A neutral Sn vacancy in SnGe3 (space group P3m1) (36-atom cell) was studied in DFT-PBE, where its DOS within ~0.4 eV of EF equals 0.200 states/eV per atom.

A neutral Mg-on-Zn antisite defect (MgZn) in MgO2Zn (space group P3m1, trigonal) (36-atom cell) was studied in PBE0@PBE, where its calculated largest energy gap near the Fermi level equals 4.393 eV and its calculated energy gap between occupied and unoccupied states equals 4.393 eV. In experiments on Mg0.5Zn0.5O (alloy), the band gap is 4.5 eV (film, metastable solid solution).

Within HSE06@PBE, a 2D form of HfSSe (space group C2/m, monoclinic) (1 layer) is found to have an electron affinity (EA) of 4.8 eV.

Within optB88-vdW, B4MgSc (space group Immm, orthorhombic) is found to have a DOS within ~0.4 eV of EF of 0.193 states/eV per atom.

L10 FePt (110) (space group P4/mmm, tetragonal) (11.4 Å film) was studied in DFT-PBEsol, where its electron work function equals 5.1 eV.

Si replacing Ga (SiGa) (next to 2 As and 2 Sb) in AsGa3Sb2 (space group Imm2, orthorhombic) (1 in 15) was studied in DFT-PBEsol, where its substitutional energy equals 1.2 eV.

Within DFT-PBE, schiavinatoite (BNbO4) is found to have a formation energy of -2.6 eV atom⁻¹.

Within PBE+D3(BJ), a sheet of NbMo2S6 (space group Cm) (2 layers) is found to have a DOS within ~0.2 eV of EF of 0.435 states/eV per atom.

Ge3O8Si (space group C2, monoclinic) was studied in DFT-r2SCAN, where its formation energy equals -2.1 eV atom⁻¹.

Within DFT-r2SCAN, B4Mo (space group Immm, orthorhombic) is found to have a formation energy of -0.2 eV atom⁻¹.

Ta replacing Sn (TaSn) in GeSSe3Sn (space group P3m1, trigonal) (under -1.6% of biaxial strain in the (0001) plane, 1 in 4) was studied in PBE+D3(BJ), where its calculated energy gap between occupied and unoccupied states equals 0.000 eV.

AuCuSnBi (space group P3m1) was studied in PET-MAD-S 1.6 (machine-learned potential), where its G_VRH equals 25.85 GPa, its isotropic Young's modulus in the Voigt–Reuss–Hill (VRH) scheme equals 70.14 GPa, its stiffness matrix element C11 equals 115.8 GPa, its stiffness matrix element C12 equals 67.99 GPa, its stiffness matrix element C13 equals 59.27 GPa and its stiffness matrix element C33 equals 129.8 GPa.

GaInN2 (11-20) (space group R3m, rhombohedral) (6.8 Å film) was studied in HSE06@PBE, where its calculated Eg (direct) equals 1.770 eV. Experimentally, In0.5Ga0.5N (alloy, wurtzite, P63mc) has a band gap of 1.75 eV (film, 295 K, optical absorption).

GeSi9Sn2 (space group Fmm2, orthorhombic) was studied in DFT-r2SCAN, where its effective mass of electrons equals 0.19 m_0.

IrSiTi (010) (space group Pnma, orthorhombic) (3.8 Å film) was studied in DFT-PBEsol, where its surface energy σ equals 2.5 J/m².

Within DFT-PBEsol, SrMg2CO (space group P3m1) is found to have a length of lattice vector a of 3.735 Å, a c-axis length of 6.405 Å, a ρ_calc of 3.524 g/cc, an average nearest-neighbor distance ⟨dNN⟩ of 2.316 Å and a minimum distance between any two atoms of 2.226 Å.

Within DFT-PBEsol, a (110)-cut slab of RuTi (about 9 Å thick, with Ir for the outermost Ru) is found to have a calculated bandgap energy of 0.0 eV.

Zn replacing Ge (ZnGe) (next to 1 Ge, 4 Si and 5 W) in Ge3MoSi5W3 (space group Cm, monoclinic) (11.1% Zn) was studied in DFT-PBE, where its length of lattice vector a equals 8.049 Å, its b equals 4.616 Å, its c-axis length equals 9.236 Å, its mean distance between the dopant and its 10 nearest neighbours equals 2.676 Å and its volume change per atom equals -0.103 %.

Within DFT (LDA), a (110)-cut slab of InSb (about 9 Å thick, with As for the outermost Sb) is found to have a calculated bandgap energy of 0.6 eV.

Within DFT (LDA), a neutral S vacancy defect (VS) (site 2 of 8) in HfNb2S8Sn (space group P3m1, trigonal) (48-atom cell, from the pure elements) (remark: doubtful: it includes the strain energy of another functional's geometry) is found to have an E_form of 4.3 eV.

The (10-10) surface of Pd2In3 (space group P-3m1) (4.0 Å film) was studied in DFT-PBE, where its electron work function equals 4.1 eV.

Within PBEsol+D3(BJ)+SOC, a 2D form of Janus SSeSn (4 layers) is found to have a calculated bandgap energy of 0.3 eV. In experiments on SSeSn (alloy, P-3m1), the band gap is 1.59 eV (nanostructure, diffuse reflectance).

Pb substituting for In (site 1 of 5) in In5P4As (space group R3m) (5% Pb) was studied in DFT (LDA), where its length of lattice vector a equals 4.169 Å, its c-axis length equals 51.09 Å, its mean distance between the dopant and its 4 nearest neighbours equals 2.685 Å and its volume change per atom equals 1.179 %.

Within DFT (LDA), the (100) surface of ZrTaIr2Si2 (space group Pmn21) (3.9 Å film) (remark: doubtful: it includes the strain energy of another functional's geometry) is found to have a surface energy σ of 2.9 J/m².